MACE-MPA-0 (machine-learned potential) predicts that orthorhombic Sr2Nb2O7 (space group Cmc21, #36) has a cell volume per atom of 14 Å³ per atom. In experiments on it, the volume is 13.58 Å³/atom (diffraction). PET-MAD-S 1.6 (machine-learned potential) gives rhombohedral BaHfF6 (space group R-3m, #166) a second-order elastic constant C44 of 16.26 GPa, a νH of 0.317, an aggregate compressional wave velocity VP of 3.918 km/s, a transverse wave speed cT in a polycrystalline solid of 2.030 km/s and a Debye temperature ΘD from the average sound velocity of 271.9 K. DFT (PBEsol) predicts that paramontroseite VO2 (+5.4% shear strain between [001] and [100]) has an average DOS within approximately ±0.4 eV of the Fermi level of 0.516 states/eV per atom, a spin polarisation near the Fermi level of 85.33 %, a largest atomic spin magnetic moment of 0.843 μ_B, an energy relative to the unstrained structure of 4.619 meV/atom and a σ_shear of 2.591 GPa. hybrid DFT (HSE06) gives rhombohedral ZnAlPSe (space group R3m, #160) (+2.4% biaxial strain in the (0001) plane) a theoretical direct band gap of 2.827 eV. hybrid DFT (HSE06) predicts that trigonal Ta2Nb3VC3 (space group P3m1, #156) has an average DOS within approximately ±0.2 eV of the Fermi level of 0.235 states/eV per atom. rVV10 predicts that monoclinic CuAlTe2 (space group Pm, #6) (at 1 GPa) has a lowest optical-branch frequency at the BZ center (negative for an imaginary mode) of 30.76 cm⁻¹. HISS predicts that cubic ZrAgZn2 (space group F-43m, #216) (remark: without LO-TO splitting) has an ω_max(Γ) of 207 cm⁻¹. hybrid DFT (HSE06) predicts that hexagonal Ti4GePN2 (space group P-6m2, #187) (remark: without LO-TO splitting) has an ω_max(Γ) of 578 cm⁻¹. DFT-LDA predicts that cubic LiTaRuPb (space group F-43m, #216) has a theoretical band gap of 0.8 eV. DFT (PBEsol) predicts that orthorhombic TiPd5 (space group Cmmm, #65) has a lowest optical-branch frequency at the BZ center (negative for an imaginary mode) of 125.8 cm⁻¹. SG4 gives V2MoCu (space group Fm-3m) an average DOS within approximately ±0.2 eV of the Fermi level of 1.269 states/eV per atom. r2SCAN+rVV10 predicts that tetragonal ZrCo2BSi (space group I4mm, #107) has an average DOS within approximately ±0.2 eV of the Fermi level of 0.460 states/eV per atom.